crystal & symmetry & system & theory & remark & result & expt. \\
\hline
AlCuSTe(010) slab & Cc, monoclinic & 15.9 Å slab & N12 & - & ionization energy 4.99 eV & - \\
Cr$_{5}$V & Cmmm, orthorhombic & neutral vacancy on the Cr sublattice ($\mathrm{v_{Cr}}$) (next to 8 Cr), 24-atom supercell, V-rich conditions & optB88-vdW & doubtful: it includes the strain energy of another functional's geometry & E$_{f}$ 3.09 eV & - \\
CdPb$_{2}$S$_{3}$(001) slab & Cmcm, orthorhombic & 8.7 Å slab & HSE12 & - & EA 3.04 eV & - \\
L12 CuAu$_{3}$ & - & Al-for-Cu substitution ($\mathrm{Al_{Cu}}$), substitution level 1/8 & SCAN+rVV10 & - & DOS near E$_{F}$ (about ±0.4 eV) 0.299 states/eV per atom & - \\
Ru$_{3}$V(10-10) slab & P6$_{3}$/mmc, hexagonal & 4.7 Å slab & HSE06 & doubtful: it includes the strain energy of another functional's geometry & surface energy per unit area 2.61 J m-2 & - \\
Zn$_{2}$Hg$_{2}$STe$_{3}$ & Cm, monoclinic & neutral Te-on-Hg antisite ($\mathrm{Te_{Hg}}$) (next to 2 S and 2 Te), supercell size: 32 atoms, reference: pure elements & GGA-PBEsol & - & E$_{f}$ 1.41 eV & - \\
InPdPtY(110) slab & F-43m, cubic & 9.5 Å slab & HSE06 & - & DOS near E$_{F}$ (about ±0.2 eV) 0.416 states/eV per atom & - \\
Na4LiI5 & Immm & neutral I vacancy (site 3 of 3), 50-atom cell & PBEsol+D3 & - & net spin magnetisation per cell 1 Bohr magnetons; largest single-site spin moment (m$_{max}$) 0.012 Bohr magnetons & - \\
LuAgSn & P63mc & (11-20) surface, 9.2 Å film & r2SCAN+SOC & - & DOS near E$_{F}$ (about ±0.2 eV) 0.181 states/eV per atom & - \\
In$_{2}$ZnMg$_{5}$ & C2/m, monoclinic & neutral Zn-on-In antisite ($\mathrm{Zn_{In}}$), simulation box of 32 atoms & HSE06 & - & DOS near E$_{F}$ (about ±0.4 eV) 0.339 states/eV per atom & - \\
FeMnGe(010) slab & Pmmn, orthorhombic & 5.7 Å slab & HSE12s & doubtful: it includes the strain energy of another functional's geometry & surface energy per unit area 0.98 J m-2 & - \\
Mn$_{3}$Zr$_{3}$Ge$_{2}$Si(10-10) slab & P-62m, hexagonal & 11.3 Å slab & r²SCAN & - & DOS near E$_{F}$ (about ±0.2 eV) 0.604 states/eV per atom; spin polarisation in the vicinity of the Fermi level 2.33 %; largest single-site spin moment (m$_{max}$) 3.833 Bohr magnetons & - \\
CuAuBa$_{2}$(110) slab & Fm-3m, cubic & 8.2 Å slab & r²SCAN & doubtful & DOS near E$_{F}$ (about ±0.2 eV) 1.004 states/eV per atom & - \\
Sr2Cu6As5 & I4/mmm & neutral Cu-on-As antisite (site 2 of 3), 26-atom cell, from the pure elements & PET-MAD-S 1.6 (machine-learned potential) & - & E$_{f}$ 1.14 eV & - \\
RhNiCu2 & C2/m & (010) surface, 3.8 Å film & HSE06 & - & net magnetization 0.49 μB per atom & - \\
Ta2V3Ni & R-3m & Nb substituting for Ta, 1 in 8 & BEEF-vdW & doubtful: it includes the strain energy of another functional's geometry & substitutional energy 0.15 eV & - \\
Sc2HfZn6 & P6/mmm & neutral Sc-on-Zn antisite, 27-atom cell, from the pure elements & AM05 & doubtful: it includes the strain energy of another functional's geometry & E$_{f}$ 1.24 eV & - \\
Ru$_{2}$MgGe$_{2}$ & P4/mbm, tetragonal & neutral Mg-on-Ru antisite ($\mathrm{Mg_{Ru}}$), supercell size: 30 atoms, reference: pure elements & GGA-PBEsol & - & E$_{f}$ 1.15 eV & - \\
CoRb$_{2}$I$_{4}$ & P2$_{1}$/m, monoclinic & neutral interstitial I ($\mathrm{I_{i}}$), simulation box of 28 atoms & HSE06 & doubtful & calculated width of the largest electronic gap close to E$_{F}$ 1.773 eV & - \\
AgPdLaMg(11-20) slab & R3m, rhombohedral & 4.6 Å slab & PET-OMAD-S (machine-learned potential) & - & surface energy per unit area 0.89 J m-2 & - \\
RbCuMnTe2 & Imm2 & - & SOGGA & - & largest single-site spin moment (m$_{max}$) 3.931 Bohr magnetons & - \\
Al$_{6}$GaInRh$_{8}$ & I4/mmm, tetragonal & - & GGA-PBEsol & - & heat of formation -0.93 eV atom⁻¹ & - \\
ZrBaN$_{2}$(100) slab & P4/nmm, tetragonal & 6.2 Å slab & HSE12s & - & calculated lowest direct band-gap energy E$_{dir}$ 1.781 eV & bulk ZrBaN2 (P4/nmm): smallest direct gap 1.99 eV (298 K, diffuse reflectance) \\
WSi$_{3}$C$_{4}$(010) slab & Cm, monoclinic & 4.6 Å slab & GGA-PBEsol & - & EA 4.86 eV & - \\